Calculated properties

- Al2Cs2Br3F3 (space group R3m, No. 160): DFT-LDA atomic volume 24.5 Å^3/atom
- CuAu-ordered Ga2AsSb (space group P-4m2), +3% uniaxial strain along [001]: PBE+D3(BJ) atomic volume 26.4 Å^3/atom
- AlCNi3 (space group Pm-3m): PET-OMAD-S (machine-learned potential) atomic volume 10.4 Å^3/atom
- In2Sc3N5 (space group I4/mmm, No. 139): GGA-PBEsol atomic volume 11.8 Å^3/atom
- FeCrLi2O4 (space group I-4m2, No. 119): GGA-PBE atomic volume 8.9 Å^3/atom
- Sn2TaSc (space group Pmn21, No. 31): PET-OMat-S (machine-learned potential) atomic volume 22.1 Å^3/atom
- AlGa3As4 (space group Amm2, No. 38): GGA-PBEsol atomic volume 23.0 Å^3/atom
- ZrCaO2F2 (space group R3m, No. 160): GGA-PBEsol atomic volume 12.2 Å^3/atom
- MgGeO3 (space group R32): GGA-PBE atomic volume 10.0 Å^3/atom; vs lab value: MgGeO3 (C2/c): volume = 10.88 Å³/atom (293 K, diffraction)
- Hf3Ti2CrN6 (space group Pm): GGA-PBEsol atomic volume 10.2 Å^3/atom
- Al2NiTi (space group Pmc21, No. 26), +1% (100) biaxial strain: GGA-PBEsol atomic volume 14.2 Å^3/atom
- Zn2MgO3 (space group Cmc21, No. 36), Cmc21 ordering, 33% unlike pairs: MACE-MPA-0+D3(BJ) (machine-learned potential) atomic volume 12.1 Å^3/atom
- AlCo (space group C2/m, No. 12): PET-OMat-S (machine-learned potential) atomic volume 12.1 Å^3/atom
- LaLi6Sc (space group R-3m): GGA-PBE atomic volume 23.0 Å^3/atom
- luzonite-type Ga3InP4 (space group P-43m, No. 215): GFN1-xTB (tight binding) atomic volume 23.1 Å^3/atom
- Al2SiO5 (space group C2/c): SevenNet-l3i5 (machine-learned potential) atomic volume 8.7 Å^3/atom; vs lab value: Al2SiO5 (P-1): volume = 9.17 Å³/atom (diffraction)
- SnNbC2 (space group R3m, No. 160): GGA-PBEsol atomic volume 15.0 Å^3/atom
- Zn2Ag3 (space group R-3m, No. 166): PET-MAD-S 1.6 (machine-learned potential) atomic volume 16.2 Å^3/atom
- Hg2TeO3 (space group Pma2, No. 28): r2SCAN+D3(BJ) atomic volume 19.7 Å^3/atom; vs lab value: volume = 19.69 Å³/atom (diffraction)
- AlHf6C7 (space group R-3m, No. 166): r²SCAN atomic volume 12.1 Å^3/atom
- InSc3N4 (space group Pm-3m, No. 221): PET-OMAD-S (machine-learned potential) atomic volume 11.5 Å^3/atom
- BaSrTi2O6 (space group I4mm), -1% biaxial strain in the (100) plane: rigid-ion Morse (force field) atomic volume 12.3 Å^3/atom
- IrMo (space group R-3m, No. 166): SevenNet-0 (machine-learned potential) atomic volume 15.1 Å^3/atom; vs lab value: IrMo (Pmma): volume = 14.64 Å³/atom (diffraction)
- Hg4SSeTe2 (space group P3m1, No. 156): GGA-PBE atomic volume 32.9 Å^3/atom
- ZnCdCl4 (space group C2/m, No. 12), -1.2% (100) biaxial strain: PET-MAD-S 1.6+D3(BJ) (machine-learned potential) atomic volume 22.5 Å^3/atom
- GaInO3 (space group R-3, No. 148), +1.6% (0001) biaxial strain: PW91 atomic volume 11.8 Å^3/atom; vs lab value: unstrained GaInO3 (P63/mmc): volume = 11.42 Å³/atom (diffraction)
- BaCo9As3P2 (space group P63/mmc): GGA-PBE atomic volume 13.8 Å^3/atom
- VCdRbF6 (space group Imma, No. 74): PBE+U atomic volume 17.9 Å^3/atom
- body-centered cubic La, at p = 2 GPa: GGA-PBEsol atomic volume 32.8 Å^3/atom; vs lab value: La (Fm-3m) at ambient pressure: volume = 37.13 Å³/atom (diffraction)
- Al3TiO6 (space group R3, No. 146), +1.5% (0001) biaxial strain: rev-vdW-DF2 atomic volume 9.4 Å^3/atom
- Ru2Co2Cu3Al7 (space group P4mm), at 3 GPa: GGA-PBE atomic volume 12.7 Å^3/atom
- cubic ReO3, optimized from Pm-3m input geometry: GGA-PBEsol atomic volume 13.1 Å^3/atom; vs lab value: volume = 13.02 Å³/atom (diffraction)